First-principles data

Q: What does GW (G0W0@PBEsol) give for YInAl2N4 (C2/m)?
A: The computed lowest direct bandgap is 2.943 eV.

Q: What does HSE give for ordered Ta0.5Nb0.5P (Imm2, #44) (under biaxial strain of +3% in the (001) plane, other dimensions fixed) (remark: doubtful: the step to a band edge, which was taken from another method's bands, may not hold here)?
A: The computed lowest direct bandgap is 0.174 eV.

Task: estimate the GGA-PBE result for Ga3InN4 (P-43m).
Answer: computed lowest direct bandgap 1.035 eV
Measurements on In0.25Ga0.75N (alloy, wurtzite, P63mc) find a band gap of 2.71 eV (film, spectroscopic ellipsometry).

Q: What does HSE give for hafnium germanate (HfGeO4) (P2_12_12, #18)?
A: The computed lowest direct bandgap is 4.904 eV.

Task: estimate the PBE+D3 result for K2La2SiC3O12 (Pm).
Answer: computed lowest direct bandgap 3.460 eV

Q: What does GW (G0W0@PBE) give for lead metastannate (PbSnO3) (P4mm, #99)?
A: The computed lowest direct bandgap is 3.443 eV.
As measured, PbSnO3 (Fd-3m) has a band gap of 2.8 eV (powder, UV-vis diffuse reflectance).

Task: estimate the HSE06@PBE result for Cs2TaNbO6 (Pmm2).
Answer: computed lowest direct bandgap 4.283 eV

Q: What does PBE0@PBE give for Ga2AlN3 (P3m1) (+2.4% uniaxial strain along [0001], other dimensions held)?
A: The computed lowest direct bandgap is 4.019 eV.
In the lab, Ga2AlN3 (alloy, P63mc) shows a band gap of 4.09 eV (film, photoluminescence peak).

Task: estimate the HSE result for octalithium stannate (Li8SnO6) (P6_3cm, #185).
Answer: computed lowest direct bandgap 4.251 eV

Task: estimate the GW (G0W0@PBEsol) result for ordered Ge0.5Si0.5O2 (Cmmm, #65) (biaxial ε∥ = +1%, (001) plane).
Answer: computed lowest direct bandgap 5.404 eV

Task: estimate the rVV10 result for hexagonal boron nitride (biaxial ε∥ = +1.2%, (0001) plane).
Answer: computed lowest direct bandgap 3.485 eV
As measured, BN (hexagonal layered, P63/mmc) has a smallest direct gap of 6.36 eV (film, 300 K, photocurrent excitation spectroscopy).

Q: What does revPBE give for BiHf2LiO6 (P4/mmm, #123)?
A: The computed lowest direct bandgap is 2.598 eV.

Task: estimate the GGA-PBE result for elpasolite caesium lithium yttrium chloride.
Answer: computed lowest direct bandgap 4.922 eV
When it is measured, the band gap is 7.5 eV (estimate from optical spectroscopy).

Task: estimate the HSE06@PBE result for monoclinic tungstia (P2_1/c, #14) (under biaxial strain of +2% in the (001) plane, other dimensions fixed).
Answer: computed lowest direct bandgap 2.874 eV
Measurements on unstrained WO3 (P21/c) find a smallest direct gap of 3.5 eV (direct optical gap, photoelectrochemical).

Task: estimate the HSE06@PBE result for Al2BaHfO6 (P4/mmm, #123).
Answer: computed lowest direct bandgap 4.326 eV

Task: estimate the DFT-LDA result for cubic barium zirconium oxide (Pm-3m, #221) (at 1.5 GPa).
Answer: computed lowest direct bandgap 3.353 eV
Experimentally, BaZrO3 (cubic perovskite, Pm-3m) at ambient pressure has a smallest direct gap of 4.86 eV (UV-visible transmittance).

Task: estimate the HSE06@PBE result for Zr3Si3N8 (R3) (+1.2% biaxial strain in the (0001) plane).
Answer: computed lowest direct bandgap 3.788 eV

Task: estimate the HSE06@PBE result for AlAs6Ga5 (C222, #21) (biaxial ε∥ = +2%, (001) plane).
Answer: computed lowest direct bandgap 0.711 eV

Q: What does WC give for ilmenite-type cadmium metatitanate?
A: The computed lowest direct bandgap is 3.091 eV.
As measured, CdTiO3 (R-3) has a band gap of 4.0 eV (film, 151.04 nm, UV-Vis transmission).

Q: What does GW (G0W0@PBE) give for Ge2HfO8Zr (P2, #3) (biaxial ε∥ = +1%, (100) plane)?
A: The computed lowest direct bandgap is 5.549 eV.

Task: estimate the HSE06+D3(BJ) result for ordered Ga0.5Al1.5S3 (R3, #146) (biaxial ε∥ = -0.8%, (0001) plane).
Answer: computed lowest direct bandgap 3.032 eV

Q: What does GW (G0W0@LDA) give for rutile germanium(IV) oxide (P4_2/mnm, #136)?
A: The computed lowest direct bandgap is 3.665 eV.
Measurements on GeO2 (P42/mnm) find a band gap of 4.6 eV (rutile).

Task: estimate the GGA-PBE result for a sheet of In2Ga2SSe3.
Answer: computed lowest direct bandgap 1.930 eV

Task: estimate the GW (G0W0@PBE) result for zinc-blende gallium(III) antimonide (F-43m, #216).
Answer: computed lowest direct bandgap 1.023 eV
In the lab, it shows a band gap of 0.7 eV (sphalerite).

Q: What does PBE+D3(BJ) give for NaAlO2 (R3m) (at 4.5 GPa)?
A: The computed lowest direct bandgap is 3.828 eV.

Task: estimate the DFT-LDA result for antifluorite Na2Se (Fm-3m) (+2% biaxial strain in the (110) plane, other dimensions held).
Answer: computed lowest direct bandgap 1.813 eV

Q: What does PBE+D3(BJ) give for a nanosheet of plumbous oxide (PbO)?
A: The computed lowest direct bandgap is 2.851 eV.

Task: estimate the GGA-PBEsol result for titanium orthosilicate (TiSiO4) (I-4, #82) (fixed SnSiO4 cell).
Answer: computed lowest direct bandgap 4.491 eV

Q: What does GGA-PBE give for LaLuO6Y2 (P3m1, #156) (under biaxial strain of -2.25% in the (0001) plane, other dimensions fixed)?
A: The computed lowest direct bandgap is 4.199 eV.

Q: What does HSE give for AlB5N6 (P-62m, #189) (biaxial ε∥ = +4.5%, (0001) plane)?
A: The computed lowest direct bandgap is 4.358 eV.

Q: What does r²SCAN give for γ-Ge3N4 (Fd-3m)?
A: The computed lowest direct bandgap is 2.656 eV.

Task: estimate the GGA-PBE result for Al4As2PSb (R3m, #160).
Answer: computed lowest direct bandgap 0.687 eV